When CaCr₂O₆ (space group C2/m) is calculated with r2SCAN+U, the theoretical minimum direct band gap is 0.96 eV.
We ran HSE on Sm₆NpO₁₂ (space group R-3) (remark: 4f levels left out) and found that its theoretical minimum direct band gap is 3.73 eV and its theoretical Eg^SOC is 3.39 eV.
When Lu2WO6 (space group P2/c) is calculated with HSE, the theoretical minimum direct band gap is 4.75 eV.
We ran HSE on GeAsSe (space group Pnna) and found that its theoretical minimum direct band gap is 2.38 eV.
When CaTiO₃ (space group R-3c) is calculated with B3LYP, the theoretical minimum direct band gap is 4.13 eV, the crystallographic density Dx is 3.97 g cm⁻³ and the energy above the convex hull of competing phases is 22 meV/atom. In experiments on CaTiO3 (orthorhombic perovskite, Pnma), the smallest direct gap is 3.5 eV (Gamma-Gamma, approximate). In experiments on CaTiO3 (perovskite, Pnma), the density is 4.03 g/cm³ (293 K).
We ran HSE on AgHg₂BS₄ (space group Pmn2₁) and found that its theoretical minimum direct band gap is 1.64 eV and its theoretical Eg^SOC is 1.63 eV.
When Ga₇Te₁₀ (space group R32) is calculated with HSE, the theoretical minimum direct band gap is 1.62 eV.
We ran HSE on Bi₁₂RuO₂₀ (space group I23) and found that its theoretical minimum direct band gap is 2.08 eV.
We ran HSE on wurtzite BeO (space group P6₃mc) and found that its theoretical minimum direct band gap is 9.57 eV. Experiment gives BeO (P63mc) a band gap of 10.6 eV (wurtzite).
We ran HSE on Hg₃BeS₄ (space group I-42m) and found that its theoretical minimum direct band gap is 1.38 eV.
We ran r²SCAN on Sr2CdAs2 (space group Cmc21) and found that its theoretical minimum direct band gap is 0.96 eV.
When Cs₂HfTe₃ (space group Cmcm) is calculated with HSE, the theoretical minimum direct band gap is 1.67 eV.